## CsScSe2 in P63/mmc, hexagonal
r²SCAN+rVV10 results
cell volume per atom: 29 Å3/atom

## Zr5As4 in P63/mcm, hexagonal
r2SCAN results
cell volume per atom: 19 Å3/atom

## KLa3Te4 in R-3m, rhombohedral
r²SCAN+rVV10 results
cell volume per atom: 36 Å3/atom

## βII-lithium manganese orthosilicate
r²SCAN+U results
cell volume per atom: 10 Å3/atom
expt.: volume 10.52 Å³/atom (295 K, diffraction)

## Hf6Zn6N in Fd-3m, cubic
r2SCAN results
cell volume per atom: 16 Å3/atom

## lead(IV) oxide in P-1, triclinic
PBEsol results
cell volume per atom: 16 Å3/atom
expt.: PbO2 (P42/mnm): volume 13.88 Å³/atom (diffraction)

## LuTi4C2O4 in P2/m, monoclinic
r2SCAN results
cell volume per atom: 11 Å3/atom

## tellurium in R-3m, rhombohedral, spin polarisation off
r²SCAN+rVV10 results
cell volume per atom: 32 Å3/atom
expt.: Te (P3121): volume 33.94 Å³/atom (diffraction)

## Mg5In2 in Ibam, orthorhombic
r²SCAN+rVV10 results
cell volume per atom: 23 Å3/atom

## columbite-type nickel metavanadate
r²SCAN+U+rVV10 results
cell volume per atom: 10 Å3/atom
expt.: NiV2O6 (P-1): volume 10.88 Å³/atom (diffraction)

## GdTi(BO3)2 in P-1, triclinic
r²SCAN+U results
cell volume per atom: 11 Å3/atom

## Zr4VMoC2N2 in Pmma, orthorhombic
r2SCAN results
cell volume per atom: 13 Å3/atom

## LiBe2BO4 in I-42m, tetragonal
r2SCAN results
cell volume per atom: 7 Å3/atom

## (NH4)2C2O4·H2O in Pba2, orthorhombic
r²SCAN+rVV10 results
cell volume per atom: 8 Å3/atom

## Ca3Sc4O9 in Amm2
r2SCAN results
cell volume per atom: 12 Å3/atom

## TlHgInTe4 in I-4, tetragonal
r²SCAN+rVV10 results
cell volume per atom: 35 Å3/atom

## BiAuSe2 in P2/m, monoclinic
r²SCAN+rVV10 results
cell volume per atom: 26 Å3/atom

## Ti2NiPd5 in Cmcm, orthorhombic
r2SCAN results
cell volume per atom: 14 Å3/atom

## Ta6NbPdS in P4/nmm, tetragonal
rev-vdW-DF2 results
cell volume per atom: 17 Å3/atom

## copper metaborate in P21/c, monoclinic
r2SCAN results
cell volume per atom: 10 Å3/atom
expt.: CuB2O4 (I-42d): volume 8.90 Å³/atom (diffraction)

## Hf3Co2Si3 in Cmcm, orthorhombic
r2SCAN results
cell volume per atom: 15 Å3/atom

## Ni2SbTe2 in P63/mmc, hexagonal
r2SCAN results
cell volume per atom: 22 Å3/atom
expt.: volume 20.63 Å³/atom (diffraction)

## CuNbO4 in I41md, tetragonal
r2SCAN results
cell volume per atom: 11 Å3/atom

## Pd6Hg2B in Fm-3m, cubic
r2SCAN results
cell volume per atom: 15 Å3/atom